Calculated properties

Calculations on a neutral vacancy on the oxygen sublattice (2-fold site) in tricadmium silicate (Cd3SiO5) (P4/nmm, no. 129) (36-atom simulation cell) with HSE06@PBE yield a calculated max. energy gap near EF of 1.670 eV and a calculated occupied-unoccupied gap of 1.670 eV. With HSE06@PBE, we obtain for a neutral O vacancy (site 1 of 4) in Lu2TaNbO8 (P2) (24-atom cell) a calculated max. energy gap near EF of 3.131 eV and a calculated occupied-unoccupied gap of 1.976 eV. Calculations on Ag substituting for Cd in CdZn3SO3 (Pm) (under +1.5% of biaxial strain in the (001) plane (on the ordered crystal's own axes), 1 in 4) with HSE06+D4 yield a calculated max. energy gap near EF of 0.962 eV, a calculated occupied-unoccupied gap of 0.962 eV, a total spin magnetic moment of the cell of 1 Bohr magnetons and a highest spin moment of any atom of 0.339 Bohr magnetons. Calculations on carbon substituting for nitrogen (site 1 of 5) in ordered Sc0.625Al0.375N (P-6m2, no. 187) (12.5% C doping) with WC (remark: doubtful: the moment doesn't fit the electron count, so bands are partly filled on this k-mesh) yield a calculated max. energy gap near EF of 0.650 eV and a calculated occupied-unoccupied gap of 0.000 eV. Calculations on Cu2InGaO4 (Pmma) with HSE06 yield a calculated max. energy gap near EF of 1.802 eV and a calculated occupied-unoccupied gap of 1.802 eV. With r2SCANh, we obtain for a neutral vacancy on the oxygen sublattice (6-fold site) in Ba3O9SrTa2 (P-3m1, no. 164) (30-atom simulation cell) a calculated max. energy gap near EF of 2.950 eV and a calculated occupied-unoccupied gap of 1.002 eV. Calculations on CuAu-ordered GaP0.5As0.5 with AM05 yield a calculated max. energy gap near EF of 1.120 eV and a calculated occupied-unoccupied gap of 1.120 eV. In experiments on GaP0.5As0.5 (alloy, F-43m), the band gap is 2.0 eV (300 K). With PBEsol, we obtain for a neutral vacancy on the calcium sublattice in AsCa2Rb2Sb (P4mm, no. 99) (biaxial ε∥ = +1.5% on (001), 24 atoms/cell) (remark: doubtful) a calculated max. energy gap near EF of 0.998 eV. With r2SCAN+D3(BJ)-ATM, we obtain for sulvanite (Cu3S4V) a calculated max. energy gap near EF of 1.203 eV and a calculated occupied-unoccupied gap of 1.203 eV. Measurements on Cu3S4V (P-43m) find a band gap of 1.3 eV (infrared absorption edge). With HSE06, we obtain for CsAs4F13 (I-4) a calculated max. energy gap near EF of 6.875 eV and a calculated occupied-unoccupied gap of 6.875 eV. Calculations on a neutral vacancy on the lithium sublattice in a sheet of Cl6Li2Re (36-atom simulation cell) with PBE yield a calculated max. energy gap near EF of 0.927 eV and a calculated occupied-unoccupied gap of 0.000 eV. Calculations on cesium tetrachloropalladate(II) (Cs2PdCl4) (P4/mmm, no. 123) with PBE0@PBE (remark: doubtful) yield a calculated max. energy gap near EF of 4.072 eV. Calculations on LaYO3 (P3m1) with HSE06@PBE yield a calculated max. energy gap near EF of 5.835 eV and a calculated occupied-unoccupied gap of 5.835 eV. With revPBE, we obtain for ordered AlP0.8As0.2 (R3m, no. 160) a calculated max. energy gap near EF of 1.320 eV and a calculated occupied-unoccupied gap of 1.320 eV. With HSE06@PBE, we obtain for SnF2 (P41212) a calculated max. energy gap near EF of 4.118 eV and a calculated occupied-unoccupied gap of 4.118 eV. Calculations on KLaO6Ti2 (Amm2, no. 38) with B3LYP yield a calculated max. energy gap near EF of 3.873 eV and a calculated occupied-unoccupied gap of 3.873 eV.